First-principles data

B2 ScCd (space group Pm-3m) was studied in PBEsol, where its average volume per atom equals 21.2 Å3/atom.
Within PW91, hcp Tc (space group P6$_{3}$/mmc) is found to have a computed bandgap energy of 0.00 eV. In the lab, it shows a band gap of 0 eV (a metal, no gap).
Within PBEsol, Re (space group Fm-3m) is found to have a density of 21.17 g/cm^3, a mean nearest-neighbour (NN) spacing of 2.744 Å, a cell parameter a of 3.880 Å and a minimum nearest-neighbour distance for Re of 2.744 Å. In the lab, Re (hexagonal close-packed, P63/mmc) shows a density of 21.04 g/cm³.
Within PBEsol, PtRh (space group I4$_{1}$/amd) is found to have a phonon-limited in-plane resistivity ρ$_{ab}$ at 300 K of 7.041 μΩ·cm, an e-ph resistivity at 300 K (I ∥ c) of 9.080 μΩ·cm, an electron-phonon coupling parameter of 0.434 and an electron mean free path λ (300 K) of 5.936 nm.
tetragonal perovskite PbTiO$_{3}$ was studied in PET-OMat-S (machine-learned potential) (remark: doubtful: it relaxed to a cell whose proportions differ from the given one's by over 8%), where its average volume per atom equals 14.0 Å3/atom. In experiments on it, the volume is 12.67 Å³/atom (158 K, diffraction).
Within PBEsol, TiTaWAl$_{5}$ (space group P4/mmm) is found to have an enthalpy of formation of -0.22 eV atom⁻¹.
Within HSE06, ordered Sc$_{0.5}$In$_{0.5}$N (space group P4/mmm) (under biaxial strain of -1% in the (001) plane) is found to have a computed min. direct gap of 2.240 eV.
Within PBEsol, GaAlP2 (space group P3m1) (-2% biaxial strain in the (0001) plane) is found to have an average volume per atom of 19.7 Å3/atom.